In experiments on unstrained Pr2CuO4 (I4/mmm), the volume is 13.69 Å³/atom (diffraction). When T′-Pr2CuO4 (I4/mmm, tetragonal) (-1% biaxial strain parallel to (001)) is calculated with PBE, the cell volume per atom is 13 Å³/atom.
When BaSrRu2O6 (Imm2, orthorhombic) (under biaxial strain of +2% in the (001) plane, other dimensions fixed) is calculated with r2SCAN, the net spin moment is 0.4 μB per atom.
When LaGdV2O8 (I-4m2, tetragonal) is calculated with MACE-MPA-0 (machine-learned potential), the B0 is 114 GPa.
We ran PBE0@PBE on a 2D slab of GaSe and found that its EA is 3.1 eV.
We ran PBE on InAlO3 (Pm-3m, cubic) (cell parameters taken from LaAlO3) and found that its density of states within about 0.2 eV of the Fermi energy is 0.301 states/eV per atom.
When As3Se2S (P-3m1, trigonal) (under an applied pressure of 15 GPa) is calculated with PET-OMat-S (machine-learned potential), the cell volume per atom is 18 Å³/atom.
When LaPd5 (P6/mmm) is calculated with PBEsol, the density of states within about 0.2 eV of the Fermi energy is 0.823 states/eV per atom.
When unstrained PbAl2S4 (tetragonal) is measured, the density is 4.08 g/cm³ (X-ray density). We ran PBEsol on PbAl2S4 (Cccm, orthorhombic) (-1% biaxial strain parallel to (001)) and found that its cell length a is 5.857 Å, its lattice parameter b is 10.19 Å, its lattice constant c is 10.43 Å, its theoretical density is 4.158 g/cm^3, its mean nearest-neighbour distance is 2.363 Å and its minimum distance from Al to its nearest neighbors is 2.239 Å.
When Si2CGe (Pmn21) is calculated with PBEsol+D3 (remark: doubtful: it includes the strain energy of another functional's geometry), the E_form is 0.2 eV per atom.
We ran PBEsol on MgS (P63mc, hexagonal) (under biaxial strain of +2% in the (0001) plane, other dimensions fixed) and found that its mean nearest-neighbour distance is 2.473 Å, its minimum distance from Mg to its nearest neighbors is 2.465 Å and its longest Mg bond length in the first coordination shell is 2.484 Å.
In the lab, unstrained InN (wurtzite, P63mc) shows a band gap of 0.7 eV (298 K, approximate). When wurtzite InN (P63mc, hexagonal) (+1% biaxial strain parallel to (0001)) is calculated with HSEsol (remark: doubtful: the step to a band edge, which was taken from another method's bands, may not hold here), the calculated minimum direct band gap is 0.624 eV.
When FeCo2Pd (Pmmm, orthorhombic) is calculated with EAM (force field), the modulus of rigidity (Hill average) is 49.23 GPa, the Hill Young's modulus EH is 134.5 GPa, the Voigt-Reuss-Hill Poisson ratio ν_VRH is 0.366, the isotropic aggregate VP is 4.962 km s⁻¹, the shear sound speed (polycrystalline) is 2.281 km s⁻¹ and the θD from the mean sound velocity is 331.6 K.
When WMoO5 (I4mm, tetragonal) is calculated with PBE, the density of states within about 0.2 eV of the Fermi energy is 0.408 states/eV per atom.
We ran PBEsol on Tl4Au6S5 (P31m, trigonal) and found that its harmonic mean of the directional hole effective masses is 0.891 mₑ.
When CsKS (F-43m, cubic) is calculated with HSE06@PBE, the calculated bandgap is 3.0 eV.
When HfWO4 (P21, monoclinic) ([100], [010] shear strain component = +1.5%) is calculated with PET-OMat-S (machine-learned potential), the strain energy is 1.040 meV/atom and the shearing stress is 1.993 GPa.
When SnS2 (I-42d, tetragonal) is calculated with LDA, the shear sound speed (polycrystalline) is 1.829 km s⁻¹ and the θD from the mean sound velocity is 206.9 K.
We ran LDA on a sheet of InGaSe2 (remark: doubtful) and found that its EA is 4.4 eV.
We ran PBE on CoNiO2 (R-3m, rhombohedral) (-3.6% biaxial strain parallel to (0001)) and found that its density of states within about 0.2 eV of the Fermi energy is 0.507 states/eV per atom, its avg. Fermi velocity vF is 1.663 10⁵ m/s, its electron spin polarization in an energy window around EF is -99.63 %, its maximum local spin moment is 2.336 μ_B, its strain energy is 15.90 meV/atom and its direction-averaged in-plane stress σip (positive for tension) is -7.977 GPa.
As measured, unstrained Ni3Al (Cu3Au type, Pm-3m) has a band gap of 0 eV (a metal, no gap). We ran PBE on gamma′-Ni3Al (Pm-3m) (+2.4% uniaxial strain along [001], other dimensions held) and found that its calculated bandgap is 0.0 eV.
Experimentally, TiPtSi (Pnma) has a = 6.335, b = 3.801, c = 7.336 Å (powder XRD, on the paper's own axes). We ran PBEsol on TiPtSi (Pnma) (-3% biaxial strain in the (001) plane) and found that its cell length a is 6.111 Å, its lattice parameter b is 3.667 Å, its lattice constant c is 7.507 Å, its theoretical density is 10.70 g/cm^3, its mean nearest-neighbour distance is 2.445 Å and its minimum distance from Pt to its nearest neighbors is 2.386 Å.
When Pb4SnSe5 (R-3m, rhombohedral) (under biaxial strain of +1% in the (0001) plane, other dimensions fixed) is calculated with LDA (remark: doubtful: so small a gap may close between the k-points), the calculated bandgap is 0.1 eV.
We ran PET-OMAD-S (machine-learned potential) on Ba4HfZr3O12 (Im-3m, cubic) (+1% biaxial strain parallel to (001)) and found that its cell volume per atom is 15 Å³/atom.
When B2 NiMn (Pm-3m, cubic) is calculated with PBEsol, the net spin moment is 2.1 μB per atom.
When SrPbTi2O6 (Imm2) (+1.5% uniaxial strain along [001]) is calculated with MACE-MPA-0 (machine-learned potential), the frequency of the highest optical mode at Γ in the computed cell is 787.7 cm-1, the strain energy is 1.227 meV/atom and the σ (uniaxial, tension positive) is 1.952 GPa.
In experiments on YTaO4 (M' monoclinic, P2/c), the formation enthalpy is -2067 kJ/mol (powder, 298 K, oxide melt solution calorimetry with literature oxide enthalpies). When YTaO4 (P21/c, monoclinic) is calculated with r2SCAN+rVV10 (remark: doubtful: it includes the strain energy of another functional's geometry), the E_form is -3.6 eV per atom.
When HfNbO4 (P-4m2, tetragonal) (uniaxial strain ε = +2% along [001]) is calculated with PBEsol, the average transverse strain is -0.216 %.
We ran PBEsol on Nb4N (Pm-3m, cubic) (remark: without LO-TO splitting) and found that its highest optical phonon frequency at Γ is 603 cm-1.
In the lab, Li2S (Fm-3m) shows a volume of 15.62 Å³/atom (diffraction). We ran PBE on antifluorite Li2S (Fm-3m, cubic) and found that its cell volume per atom is 15 Å³/atom.
When Na2Mg5Sn3 (I4/mmm, tetragonal) (+1.5% biaxial strain parallel to (001)) is calculated with TPSS, the density of states within about 0.2 eV of the Fermi energy is 0.308 states/eV per atom.
We ran PBE on ordered Cd0.375Zn0.625S (P3m1, trigonal) and found that its cell volume per atom is 22 Å³/atom.
When Fe4PtNi3 (C2/m) is calculated with PBEsol, the cell volume per atom is 11 Å³/atom.